Calculated properties

formula & space group & system & observed & method & remark & result \\
\hline
CHfN2Nb2 & No. 156 & -2% (11-20) biaxial strain & - & r2SCAN meta-GGA & - & strain component in the direction normal to (11-20) 1.577 % \\
Mo3ReS8 & No. 187 & 0.5 GPa & - & GFN1-xTB (tight binding) & doubtful: it relaxed to a cell whose proportions differ from the given one's by over 8% & cell volume per atom 17.6 A^3/atom \\
Na2PdC2 & P-3m1 & -1.2% biaxial strain in the (0001) plane & - & WC & - & cell volume per atom 17.7 A^3/atom \\
CoFe6Pt & No. 123 & under uniaxial strain of -3.6% in the [110] direction & - & DFT (PBE) & - & cell volume per atom 12.2 A^3/atom \\
Ge3Sn & No. 186 & - & - & DFT (PBE) & - & cell volume per atom 26.9 A^3/atom \\
rock-salt hafnium mononitride & - & - & bulk modulus 306 GPa (rock salt, from single-crystal elastic constants) & MS2 & - & bulk modulus K 295 GPa \\
NaScSe2O6 & Pnma & +2.25% shear strain between [010] and [100] & unstrained NaScSe2O6 (Pnma): optical gap 5.5 eV (298 K, UV-vis diffuse reflectance) & DFT-LDA & - & calculated Eg^dir 3.769 eV \\
Ga2InN3 & I4/mmm & - & - & DFT-LDA & - & cell volume per atom 10.5 A^3/atom \\
CSi2 & No. 164 & under uniaxial strain of +0.75% in the [11-20] direction & - & DFT (PBEsol) & - & average lateral strain -0.101 % \\
C2Hf5N3 & No. 166 & -1.2% (0001) biaxial strain & - & DFT (PBE) & - & strain component in the direction normal to (0001) 0.734 % \\
PtSiZr & No. 62 & [100], [001] shear strain component = +0.75% & - & DFT (PBE) & - & energy difference ΔE with respect to the unstrained lattice 0.288 meV atom⁻¹; τ 0.766 GPa \\
rutile GeO2 & P42/mnm & +1.6% uniaxial strain along [100], other dimensions held & unstrained GeO2 (rutile, P42/mnm): band gap 4.68 eV (10 K, optical absorption) & HSE06@PBE & - & calculated Eg^dir 2.808 eV \\
Sc2CaZrO6 & R3 & - & - & rigid-ion Morse (force field) & - & single-crystal elastic constant C44 88.58 GPa; isotropic Poisson ratio (VRH) 0.303; longitudinal acoustic velocity (polycrystalline average) 8.236 km/s; speed of sound (shear waves, polycrystal) 4.379 km/s; elastic Debye temperature θD 625.6 K \\
AlBAs2 & P-6m2 & - & - & r2SCAN+rVV10 & - & DOS near EF (about ±0.2 eV) 0.054 states/eV per atom \\
Ge3NiPt5Si & No. 38 & [010], [100] shear strain component = +1.5% & - & DFT (PBEsol) & - & DOS near EF (about ±0.2 eV) 0.407 states/eV per atom; energy difference ΔE with respect to the unstrained lattice 0.672 meV atom⁻¹; τ 0.936 GPa \\
HfZrNbN3 & Imm2 & -1% uniaxial strain along [100] & - & DFT (PBEsol) & - & lattice parameter along the a axis 3.134 Å; cell length b 4.461 Å; lattice parameter c 9.586 Å; density 10.03 g/cm^3; average nearest-neighbor distance ⟨dNN⟩ 2.211 Å; min. Hf–1NN distance 2.180 Å \\
Mo6SbSe8 & No. 148 & - & - & PET-OMAD-S (machine-learned potential) & without LO-TO splitting & highest optical phonon frequency at Γ 304 1/cm \\
Ta2O5 (tantala) & No. 25 & +1% (001) biaxial strain & - & RPBE & - & mh* (harmonic average over directions) 1.837 m0 \\
tetragonal BaTiO3 & P4mm & -0.5% uniaxial strain along [100] & unstrained BaTiO3 (P4mm): volume 12.81 Å³/atom (298 K, diffraction) & DFT (PBE) & - & cell volume per atom 13.4 A^3/atom \\
Al2GaP3 & No. 156 & in the GaAl2As3 lattice & - & revPBE+D3(BJ) & - & effective mass of electrons 0.14 m0 \\
Sn4C3Ge & R3m & - & - & rev-vdW-DF2 & - & lattice parameter along the a axis 3.719 Å; lattice parameter c 38.14 Å; density 6.364 g/cm^3; average nearest-neighbor distance ⟨dNN⟩ 2.257 Å; min. Sn–1NN distance 2.201 Å; distance from Sn to its farthest first-shell neighbor 2.255 Å \\
MoN2Ti & No. 187 & +1% (0001) biaxial strain & - & DFT (PBEsol) & - & cell volume per atom 9.8 A^3/atom \\
AlIn3N4 & No. 8 & - & - & PET-OMat-S (machine-learned potential) & - & cell volume per atom 14.6 A^3/atom \\
C4Sn3Zr & No. 215 & under uniaxial strain of +1.5% in the [001] direction & - & RPBE & doubtful: it includes the strain energy of another functional's geometry & energy difference ΔE with respect to the unstrained lattice -1.283 meV atom⁻¹ \\